We ran PET-OMAD-S (machine-learned potential) on tetragonal Al3NSb2 (I-4m2, #119) and found that its average volume per atom is 21 A^3/atom.

We ran DFT-r2SCAN on CaPtPb2O6 (Cmmm) (at 7.5 GPa) and found that its average volume per atom is 13 A^3/atom.

We ran PET-OMAD-S (machine-learned potential) on triclinic C4GePb3SiSn (P1, #1) and found that its average volume per atom is 18 A^3/atom.

We ran DFT-PBEsol on tetragonal AgAs3Au4Ba2 (P-4m2, #115) and found that its average volume per atom is 23 A^3/atom.

When orthorhombic BiNaO6Ti2 (Imm2, #44) is calculated with vdW-DF3-opt1, the average volume per atom is 11 A^3/atom.

We ran optB88-vdW+U on beta-Mg2O7P2 and found that its average volume per atom is 11 A^3/atom. As measured, it has a volume of 10.69 Å³/atom (diffraction).

We ran DFT-PBEsol on monoclinic AgAuTa10 (C2/m, #12) and found that its average volume per atom is 17 A^3/atom.

We ran GFN1-xTB (tight binding) on trigonal NTi6 (P-31m, #162) and found that its average volume per atom is 16 A^3/atom.